| crystal | space group | case | theory | remark | result | experimental value |
|---|---|---|---|---|---|---|
| C2 Cu1 K2 O6 | Fdd2 | at 9 GPa | r²SCAN+D3(BJ) | - | largest spin moment on one atom 0.665 μB | - |
| SrPtSb | P63/mmc | - | OFR2 | - | formation energy -0.99 eV/atom | - |
| Ag3 Nb1 | Pm-3m | - | DFT-r2SCAN | - | density 9.684 g/cm³; mean distance to the nearest neighbour 2.934 Å; lattice constant a 4.149 Å; mean distance from the Nb site to its 12 nearest neighbours 2.934 Å | - |
| Cu5 Hg1 | P-62m | - | MS2 | - | density of states within about 0.2 eV of the Fermi level 0.287 states/eV per atom | - |
| MnZrF6 | R-3 | - | DFT-HSE06 | doubtful | theoretical band gap 5.73 eV | - |
| S1 Se1 Sn1 Zn1 | P3m1 | +3% biaxial strain in the (0001) plane, other dimensions held | r²SCAN+rVV10 | - | hole mass (harmonic mean over directions) 0.490 m_e; energy relative to the unstrained cell 16.45 meV/atom; mean in-plane stress, positive in tension 3.361 GPa | - |
| C3 Si1 | Pmma | +3% biaxial strain in the (001) plane | rSCAN | - | volume 8.4 Å³/atom | - |
| Mg1 Se1 Sn1 Te1 | P63mc | - | r²SCAN+rVV10 | - | volume 31.2 Å³/atom | - |
| Ag1 Ga1 Ni1 Sc1 | P63mc | - | PET-OMat-S (machine-learned potential) | - | lowest optical phonon at the zone centre (negative if imaginary) 81.30 cm⁻¹ | - |
| Co1 Cu1 | Pmma | - | PBEsol+DMFT | - | largest lasting moment of a d shell in the paramagnet 1.016 μB; largest instantaneous moment of a d shell 1.642 μB; mass enhancement of the quasiparticles 2.797 | - |
| Mg6 O8 Ti1 | Fm-3m | - | DFT-PBEsol | - | median energy of the optical transitions 9.040 eV | - |
| CaBr2 (calcium bromide) | R-3m | - | r²SCAN0 | - | theoretical smallest direct gap 6.908 eV | - |
| Co3 Ni3 Ru2 Ta2 Ti2 | P1 | - | MACE-MPA-0 (machine-learned potential) | without LO-TO splitting | highest zone-center phonon frequency 353 cm-1 | - |
| PtN2 (platinum pernitride) | Pa-3 | -0.8% biaxial strain in the (001) plane | DFT-r2SCAN | - | energy relative to the unstrained cell 3.226 meV/atom; mean in-plane stress, positive in tension -7.061 GPa | - |
| Be1 Cu2 Pb1 Se4 | Fmm2 | - | PBEsol+D3(BJ) | - | density of states within about 0.4 eV of the Fermi level 0.481 states/eV per atom | - |
| 1T-hafnium ditelluride | P-3m1 | -1.2% biaxial strain in the (0001) plane | DFT (LDA) | - | density of states within about 0.2 eV of the Fermi level 0.327 states/eV per atom; mean Fermi velocity 5.933 10⁵ m/s; energy relative to the unstrained cell 2.629 meV/atom; mean in-plane stress, positive in tension -1.180 GPa | - |
| Al3 Cu1 Ir1 Ni1 Sc3 | P-62m | - | PET-OMat-S (machine-learned potential) | - | volume 16.9 Å³/atom | - |
| Ag4 Au1 Bi2 Cu1 Te8 | I-4m2 | - | LAK | - | density of states within about 0.4 eV of the Fermi level 0.564 states/eV per atom | - |
| Ru2GeSi | P21 | -1.2% biaxial strain in the (010) plane | DFT-PBEsol | - | volume 13.4 Å³/atom | - |
| Au1 Mo2 Se4 | Fd-3m | - | PET-OMat-S (machine-learned potential) | not the ground state; without LO-TO splitting | highest zone-center phonon frequency 245 cm-1 | - |
| FeCo3Au3 | Cm | -3% uniaxial strain along [100] | DFT-r2SCAN | - | net magnetic moment 1.26 μB/atom | - |
| Mo1 N6 W5 | P3m1 | - | DFT-PBEsol | - | theoretical band gap 0.00 eV | - |
| ordered PbSi0.6Ge0.4 | Cm | - | PET-OMat-S (machine-learned potential) | - | volume 31.2 Å³/atom | - |
| Ga2S3 | I41md | - | mTASK | - | mean electron effective mass 0.66 m_e | - |
| antiperovskite Ba3SnO | - | at 2 GPa | DFT-r2SCAN | - | lattice constant a 5.386 Å; density 5.810 g/cm³; mean distance to the nearest neighbour 2.916 Å; shortest distance from Sn to its first shell of neighbours 3.808 Å; longest distance from Sn to its first shell of neighbours 3.808 Å; change in volume -4.357 % | Ba3SnO (Pm-3m) at ambient pressure: a = 5.448 Å (diffraction) |
| O4 Te3 U4 | I4/mmm | +4.5% uniaxial strain along [001], other dimensions held | DFT-r2SCAN | - | net magnetic moment 0.91 μB/atom | - |
| Cd2 Pb3 Se2 Te3 | R3m | - | DFT-HSE06 | - | theoretical band gap 0.71 eV | - |
| Ga3 S1 Se2 | P3m1 | -0.75% biaxial strain in the (0001) plane | DD-RSH-CAM | - | theoretical band gap 2.35 eV | - |
| Ru2 Y3 Zn4 | C2/m | +1% biaxial strain in the (001) plane | DFT-r2SCAN | - | volume 19.6 Å³/atom | - |
| Al1 Co2 Mo2 | Immm | - | DFT-r2SCAN | - | volume 13.3 Å³/atom | - |
| Ti5Al2C3 MAX phase | - | -1% biaxial strain in the (11-20) plane | HSE12 | - | density of states within about 0.2 eV of the Fermi level 0.206 states/eV per atom | - |
| CaSbO3 | R-3 | +4.5% shear strain between [11-20] and [0001] | PBE0 | - | theoretical band gap 3.18 eV | - |